Calculated properties

Experimentally, InN (P63mc) has a C12 of 104 GPa (298 K). Experimentally, InN (P63mc) has a C11 of 225 GPa (film, grazing-incidence inelastic x-ray scattering), a C13 of 108 GPa (film, grazing-incidence inelastic x-ray scattering) and a C33 of 265 GPa (film, grazing-incidence inelastic x-ray scattering). Calculations on wurtzite InN in No. 186 with PBE+D3(BJ) (remark: doubtful) yield a Hill shear modulus of 50.19 GPa, a Young's modulus (Voigt–Reuss–Hill average) of 133.2 GPa, a single-crystal elastic constant C11 of 201.6 GPa, a single-crystal elastic constant C12 of 102.3 GPa, a single-crystal elastic constant C13 of 83.66 GPa and a single-crystal elastic constant C33 of 212.1 GPa. Calculations on MgZnO2 in No. 160 with RPBE yield a cell volume per atom of 12.7 Å³/atom. With GFN1-xTB (tight binding), we obtain for Co4NiSi10 in No. 166 (+1.6% biaxial strain in the (10-10) plane) an elastic strain energy of 3.896 meV/atom and a mean biaxial stress (tension positive) of 2.706 GPa. Calculations on Sr2SnTiO6 in No. 38 with DFT-LDA yield a ΔH_f of -3.09 eV per atom. Experiment gives SrHfO3 (cubic perovskite, Pm-3m) a band gap of 6.1 eV. With RPBE, we obtain for tetragonal perovskite SrHfO3 a theoretical E_gap of 3.99 eV. With DFT (PBEsol), we obtain for TiMoSi4 in No. 38 (+1.2% biaxial strain in the (100) plane) a lattice parameter a of 3.524 Å, a b-axis length of 3.501 Å, a lattice parameter c of 13.65 Å, a crystal density of 5.054 g/cm^3, an avg. NN distance r_NN of 2.488 Å and a d_min(Mo–first shell) of 2.589 Å. When ZrO2 (phase not stated) is measured, the formation enthalpy is -3.8 eV/atom (298 K). Calculations on ZrO2 in Pca21 with DFT-LDA (remark: doubtful: it includes the strain energy of another functional's geometry) yield a ΔH_f of -3.82 eV per atom. With MACE-MPA-0 (machine-learned potential), we obtain for Ba3ZnP2Se in P4/mmm a single-crystal elastic constant C44 of 12.45 GPa. Calculations on HfGeO4 in No. 65 with WC yield a theoretical direct band gap of 1.431 eV. Calculations on Cu2GaAlO4 in No. 164 (-1% uniaxial strain along [11-20]) with DFT (PBEsol) yield a conduction-band effective mass of 0.54 mₑ. Calculations on NaV4Cr3O12 in No. 1 with PBE+U yield a maximum site-projected spin moment of 3.680 μ_B. With DFT (PBE), we obtain for a free-standing 2D crystal of SnSSe (+1.5% uniaxial strain in its plane, at right angles to a shortest lattice vector) a conduction-band effective mass of 0.36 mₑ.